Experiment gives B2Ba2CuO6 (Pnma) a volume of 14.30 Å³/atom (diffraction). Within r2SCAN, B$_2$Ba$_2$CuO$_6$ in C2/m is found to have a V/N of 13.7 Å^3/atom.

CsLaCdBr6 in P-31c was studied in HSE06, where its calculated band gap E$_g$ equals 4.67 eV.

PtTeSe in P3m1 was studied in r2SCAN+rVV10, where its reflectance at 450 nm equals 62 %, its reflectance at 550 nm equals 58 %, its reflectance at 633 nm equals 56 % and its reflectance at 650 nm equals 55 %.

MgSnVCl6 in P-31c was studied in r2SCAN+U shifted to the HSE06 gap, where its refractive index in the long-wavelength limit equals 1.94, its high-frequency dielectric constant equals 3.76, its RI at 589 nm equals 2.00, its zero-frequency electronic birefringence Δn(0) equals 0.008, its birefringence (λ = 589 nm) equals 0.011 and its reciprocal dispersive power equals 19.

Within r2SCAN, Ag$_3$O$_6$Se in Cmc2$_1$ is found to have a density of states at the Fermi level of 0.17 per eV per atom.

ScSnO2 in R-3m was studied in r2SCAN, where its ε$_2$^inter(0.5 eV) equals 9.9, its ε$_2$^inter(0.75 eV) equals 10, its ε$_2$^inter(1 eV) equals 4.2, its ε$_2$^inter(1.25 eV) equals 1.7, its ε$_2$^inter(1.5 eV) equals 0.90 and its ε$_2$^inter(2 eV) equals 0.38.

Within r2SCAN+U, MoO$_6$PaPu in P$\bar{3}$1c is found to have a heat of formation of -3.17 eV/atom.

Within r2SCAN+rVV10, Tl3YSc2Te6 in C2/m is found to have a number of electrons in occupied 6s states per Tl atom of 1.9, an occupied Tl 6s band centre relative to the VBM of -5.75 eV, a number of electrons in occupied 6p states per Tl atom of 1.0, a number of electrons in occupied 4d states per Y atom of 1.9, a number of electrons in occupied 3d states per Sc atom of 1.7 and an occupied Sc 3d band centre relative to the VBM of -2.93 eV.

Within HSE06, Cu$_2$HfNa$_2$Se$_4$ in C2/m is found to have a calculated direct gap E$_g$^dir of 0.62 eV, a calculated band gap with SOC of 0.61 eV and a calculated lowest direct energy gap with spin–orbit effects of 0.61 eV.

Within r2SCAN, N$_2$OZr$_2$ in P1 is found to have an average Bader volume per Zr atom of 10.9 Å3, an average Bader volume per O atom of 13.6 Å3 and an average Bader volume per N atom of 14.9 Å3.

Mg$_2$Pd$_4$Sr$_3$ in C2/m was studied in r2SCAN, where its density of states at the Fermi level equals 0.46 per eV per atom.

Within r2SCAN, Co$_2$MnW in Fm$\bar{3}$m is found to have a total DOS at the Fermi energy calculated with SOC of 0.27 per eV per atom and a cohesive energy per atom with spin-orbit coupling (SOC) of 5.08 eV/atom.